Simulation summary

1. In2S3 (space group R-3c), +0.75% uniaxial strain along [0001]: WC calculated direct band gap 0.570 eV [measured: unstrained In2S3 (β, I41/amd): smallest direct gap 2.03 eV (300 K, optical)]
2. monoclinic ZnWO4, at 20 GPa: DSH calculated direct band gap 5.265 eV
3. C4H5NO3 (space group P212121): evGW0@r²SCAN calculated direct band gap 8.022 eV
4. Rb2LiScH6 (space group Fm-3m): HSE06 calculated direct band gap 4.439 eV
5. KPF6 (space group R-3), +3.6% shear strain between [0001] and [11-20]: optB88-vdW (remark: doubtful: the cell may not be fully relaxed) calculated direct band gap 7.554 eV
6. BaAgPS4 (space group I-4): HSE06 calculated direct band gap 3.651 eV, median photon energy of the optical transitions 7.487 eV
7. hexagonal diamond Si: GFN1-xTB (tight binding) calculated direct band gap 0.864 eV [measured: Si (Fd-3m): smallest direct gap 3.4 eV (298 K, at Γ)]
8. α-CsPbCl3, +3% uniaxial strain along [110]: GW (G₀W₀@PBE) calculated direct band gap 3.349 eV
9. Hg3Zn2S5 (space group I-4m2), +1% uniaxial strain along [001], other dimensions held: HSE06 calculated direct band gap 1.239 eV, E_strain 0.551 meV per atom, σ_uniaxial (tensile > 0) 0.848 GPa
10. HgSnF6 (space group R-3), on the lattice of HgVF6: LDA calculated direct band gap 2.614 eV
11. AgCoS2 (space group P63/mmc): LDA (remark: doubtful: the gap is so narrow that the bands may be crossed or inverted) calculated direct band gap 0.510 eV
12. Hg3Zn3Se4Te2 (space group P3m1), -1.5% uniaxial strain along [0001]: HSEsol calculated direct band gap 0.477 eV
13. alpha-tetrathiafulvalene (C6H4S4) (space group P21/c): r²SCANh calculated direct band gap 2.067 eV
14. TlMgSbBr6 (space group P312), at 0.5 GPa: HSE06 calculated direct band gap 3.465 eV, hole eff. mass (directional harmonic avg.) 1.597 mₑ
15. YMoN3 (space group Ama2): DD-r²SCANH calculated direct band gap 2.366 eV, median photon energy of the optical transitions 6.160 eV
16. hexachlorobenzene (C6Cl6): LDA calculated direct band gap 3.573 eV
17. Mg2PbZnTe4 (space group Pm): HSE06 calculated direct band gap 2.122 eV, median photon energy of the optical transitions 4.864 eV
18. C24H16F4I2N2 (space group P-1), +2.4% uniaxial strain along [010], other dimensions held: r²SCAN+D3(BJ) calculated direct band gap 3.517 eV
19. KAu2P (space group I-42d): B3LYP calculated direct band gap 1.906 eV
20. alpha-CF4 (space group C2/c), +1.5% biaxial strain in the (001) plane: r²SCAN+D3(BJ) calculated direct band gap 10.48 eV
21. ZnGa2S4 (space group P-3m1), at 8 GPa: HSE06+D3 calculated direct band gap 2.015 eV, hole eff. mass (directional harmonic avg.) 0.605 mₑ
22. TeBr (space group P-1), on the lattice of TeI: GW (G₀W₀@PBE) calculated direct band gap 1.864 eV
23. Tl3Bi3Te5Se (space group Cm): PBEsol calculated direct band gap 0.321 eV
24. BaGa4O7 (space group Pmn21), +0.5% biaxial strain in the (001) plane: HSE06 calculated direct band gap 4.641 eV
25. Mg3HgZn4Se8 (space group P3m1), -3% biaxial strain in the (0001) plane, other dimensions held: DSH calculated direct band gap 2.033 eV
26. GaY3N4 (space group C2/m): TPSSh calculated direct band gap 1.976 eV
27. BiSbSe2Te (space group R-3m): HSE06+D3 calculated direct band gap 1.080 eV [measured: BiSbSe2Te (alloy, R-3m): band gap 0.26 eV (5 K, onset of infrared transmittance)]
28. BeCdO2 (space group I-42d): HSE06 calculated direct band gap 3.033 eV, Voigt–Reuss–Hill shear modulus 63.35 GPa, E_VRH 167.0 GPa, elastic stiffness c11 260.0 GPa, elastic stiffness c12 124.6 GPa, elastic stiffness c13 131.4 GPa
29. Li3PSe4 (space group Pmn21), -2.4% biaxial strain in the (010) plane, other dimensions held: HSE06 calculated direct band gap 2.962 eV, average in-plane stress (tensile positive) -1.634 GPa
30. MgIn2S4 (space group R-3m): LDA calculated direct band gap 0.901 eV
31. MgC2 (space group P42/mnm), +1.5% biaxial strain in the (110) plane, other dimensions held: HSE06 calculated direct band gap 4.120 eV, E_strain 3.410 meV per atom, average in-plane stress (tensile positive) 2.882 GPa
32. cubic CaSiO3 perovskite (space group Pm-3m), -3% uniaxial strain along [001]: DD-RSH-CAM calculated direct band gap 8.623 eV